When magnesium nitride [P63/mmc] is calculated with HSE12, the calculated band gap Eg is 3.0 eV. Measurements on Mg3N2 (Ia-3) find a band gap of 2.8 eV.

When ordered K0.5Rb0.5AlO2 [I-4] is calculated with HSE06, the calculated band gap Eg is 5.7 eV.